DFT results

Q: What does revPBE give for tantalum molybdenum tungsten arsenide (TaMo2WAs6) (No. 8) (remark: doubtful: it includes the strain energy of another functional's geometry)?
A: The energy of formation is -0.21 eV per atom.

Q: What does r2SCAN give for cesium copper iodide (CsCuI3) (No. 194)?
A: The theoretical band gap is 0.00 eV.

Q: What does PBEsol give for cubic SrSnO3 (No. 221)?
A: The Poisson's ratio (Hill average) is 0.250, the longitudinal speed of sound in a polycrystal is 6.696 km/s, the transverse speed of sound in a polycrystal is 3.865 km/s and the elastic Debye temperature is 537.5 K.

Q: What does LDA give for L12 LaTl3 (No. 221)?
A: The volume is 27.0 Å³ per atom.

Task: estimate the PBE result for LaPd2As2 (I4/mmm) (+2% biaxial strain in the (001) plane, other dimensions held) (remark: without LO-TO splitting).
Answer: top optical phonon 211 cm⁻¹

Task: estimate the LDA result for Zn3GeO4 (No. 160) (+1% biaxial strain parallel to (0001)).
Answer: energy relative to the unstrained cell 1.485 meV/atom and mean in-plane stress, positive in tension 2.065 GPa

Task: estimate the PBE result for Nb4AlTe8 (F-43m).
Answer: volume 27.3 Å³ per atom

Task: estimate the MACE-MPA-0 (machine-learned potential) result for magnesium cobalt oxide (MgCo4O5) (No. 82).
Answer: shear modulus (Hill average) 53.42 GPa, Young's modulus (Hill average) 144.2 GPa, elastic constant C11 216.4 GPa, elastic constant C12 122.5 GPa, elastic constant C13 142.0 GPa and elastic constant C33 196.6 GPa

Q: What does rev-vdW-DF2 give for Ga4Se3S (P3m1) (-3% biaxial strain in the (0001) plane)?
A: The hole mass (harmonic mean over directions) is 0.325 m_e, the energy relative to the unstrained cell is 17.11 meV/atom and the mean in-plane stress, positive in tension is -3.869 GPa.

Task: estimate the BLYP result for beta-FeB (No. 62) (-1.6% biaxial strain parallel to (001)).
Answer: net moment 0.55 μB per atom
Experimentally, unstrained FeB (FeB type, Pnma) has a saturation moment per atom of 0.56 μB (bulk magnetic measurements).

Task: estimate the PET-OMat-S (machine-learned potential) result for potassium ruthenium oxide (KRu4O8) (No. 87) (uniaxial [001] strain of +0.5%).
Answer: volume 12.2 Å³ per atom
Measurements on unstrained KRu4O8 (I4/m) find a volume of 11.72 Å³/atom (diffraction).

Q: What does PET-OMat-S (machine-learned potential) give for MnAs (Pnma) (-0.5% biaxial strain in the (001) plane)?
A: The energy relative to the unstrained cell is 0.504 meV/atom and the mean in-plane stress, positive in tension is -1.167 GPa.